NaCsS [P4/nmm], at 0.5 GPa
functional: PBEsol
average volume per atom: 28.7 Å³/atom
experimental value: NaCsS (P4/nmm) at ambient pressure: volume = 30.43 Å³/atom (diffraction)

rock-salt SrO, +2.25% biaxial (001) strain at constant perpendicular cell length
functional: rigid-ion Morse (force field)
E$_{strain}$: 9.726 meV/atom
mean in-plane normal stress in the tension-positive convention: 3.788 GPa